Computed values

compound; space group; case; method; volume [Å³/atom]; observed
MgFe3O5; Cmcm; -; r2SCAN+U; 10.0; -
LuAsO4; I4_1/amd; -; HSE06 hybrid DFT; 12.7; volume 12.53 Å³/atom (diffraction)
CaVO2; R-3m; -; r2SCAN+U; 11.6; -
MnCo4Al8; I4/mmm; -; r2SCAN meta-GGA; 13.4; -
ThSiF8; Amm2; -; r2SCAN+rVV10; 14.2; -
CaO6; Pmm2; -; r2SCAN meta-GGA; 12.6; -
LuAgSe2; P2_12_12_1; -; r2SCAN+rVV10; 23.5; -
LuNiAl2; Cmcm; -; GGA-PBE; 17.1; -
ScPd2Al; P6_3/mmc; -; r2SCAN meta-GGA; 17.0; -
LaIr2; Fd-3m; -; r2SCAN meta-GGA; 19.0; volume 18.92 Å³/atom (diffraction)
Pt5P2; C2/c; non-spin-polarized; GGA-PBE; 16.2; -
CaYTa2N4; Pnnm; -; r2SCAN meta-GGA; 12.0; -
NaLiPb2F6; R3; -; r2SCAN+rVV10; 13.6; -
Zr4C3O; Pm-3m; -; r2SCAN meta-GGA; 12.8; -
ReFeP; P-62m; -; r2SCAN meta-GGA; 11.8; -
ThPt2; P4/nmm; non-spin-polarized; r2SCAN meta-GGA; 21.2; -
CaHfS3; Cmcm; -; rev-vdW-DF2; 20.7; -
LiBO2; Cmc2_1; -; r2SCAN meta-GGA; 6.9; LiBO2 (P21/c): volume 9.26 Å³/atom (diffraction)
TlSr2Ta3O11; P6_3/m; -; HSE06 hybrid DFT; 12.7; -
SrLa2TaAs5; P2_1/m; -; r2SCAN meta-GGA; 24.2; -
ZnAu2SnTe4; I-4; non-spin-polarized; r2SCAN+rVV10; 30.9; -
BaOs2O6; Amm2; -; r2SCAN meta-GGA; 13.8; -
K2MgSn; Cmcm; non-spin-polarized; r2SCAN meta-GGA; 39.1; -
CaYH5; P4/mmm; -; r2SCANh; 10.2; -
Al2TeO6; R3; -; r2SCAN meta-GGA; 10.2; -
LaCu5Si3; Cmcm; -; r2SCAN meta-GGA; 15.2; -
NaCaPt2Cd; Pmmm; -; r2SCAN meta-GGA; 21.6; -
CrVCl6; R-3; -; GGA-PBE; 21.5; -
Li2HfI6; R3; -; r2SCAN+rVV10; 33.6; -
GdRh3; P6_3/mmc; -; r2SCAN meta-GGA; 17.2; -
NaScSe2; R-3m; -; HSE06 hybrid DFT; 23.0; -
Cs3LiBS4; P-1; -; GGA-PBE; 33.7; -